NiPO₃ (R3m) by RPBE -> calculated E_gap 0.00 eV
TiTe₂, ultrathin sheet by HSEsol -> calculated E_gap 0.00 eV
CaF₂ (P4₂/mnm) by r²SCAN -> calculated E_gap 7.55 eV [experimental value: CaF2 (Fm-3m): band gap = 12.0 eV]
Cd₃HgSe₄ (Cmmm) by PBEsol -> calculated E_gap 0.00 eV